Calculated properties

Crystal; Symmetry; System; Functional; Result; measured
HfZrCN; P3m1; -; PET-OMat-S (machine-learned potential); formation enthalpy -1.3 eV atom⁻¹; -
wurtzite aluminum antimonide; -; -; GW (G₀W₀@PBE); calculated smallest direct gap 1.536 eV; AlSb (F-43m): smallest direct gap 2.15 eV
GeCN2O; P2_1; [100]–[010] shear strain: +2.25%; DFT (LDA); calculated smallest direct gap 4.037 eV; -
cinnabar-type mercuric oxide; -; -; GW (G₀W₀@PBE); calculated band gap 2.2 eV; HgO (Pnma): band gap 2.19 eV (photoconductivity)
CdMgSn2O6; R3; -; MACE-MPA-0 (machine-learned potential); "G_VRH 56.49 GPa; E_VRH 148.6 GPa; elastic tensor component C11 258.5 GPa; elastic tensor component C12 120.7 GPa; elastic tensor component C13 75.41 GPa; elastic tensor component C33 181.8 GPa"; -
hexavanadium tridecaoxide (V6O13); C2/m; under biaxial strain of -1.5% in the (001) plane; DFT (LDA); calculated band gap 0.0 eV; unstrained V6O13 (phase not stated): band gap 0.12 eV (100 K, insulating phase, approximate, angle-integrated photoemission gap, soft X-ray photoemission)
tungsten disulfide (WS2); P6_3/mmc; under biaxial strain of +3% in the (0001) plane; GFN1-xTB (tight binding); "energy relative to the unstrained structure 21.57 meV atom⁻¹; average in-plane stress (σxx + σyy)/2 (tensile > 0) 6.445 GPa"; -
CsNa2; P63/mmc; -; PW91; DOS within ~0.4 eV of EF 0.580 states/eV per atom; -
BiInSeTe2; -; atomically thin sheet; rSCAN; hole effective mass (harmonic mean over directions) 0.259 m_e; -
cobalt (Co); Fm-3m; spin polarisation off; MS2; DOS within ~0.4 eV of EF 1.572 states/eV per atom; -
Cs2CdSnCl6; P4/mmm; on the lattice of Cs2PbSnCl6; DFT-PBE; calculated band gap 0.8 eV; -
rock-salt SnS; Fm-3m; -; DFT-PBEsol; "D_calc 5.294 g/cm³; avg. NN distance rNN 2.870 Å; cell parameter a 5.740 Å; average nearest-neighbor distance at the 6-coordinate S site 2.870 Å"; "a = 5.8 Å (diffraction); SnS (orthorhombic, Pnma): density 5.08 g/cm³"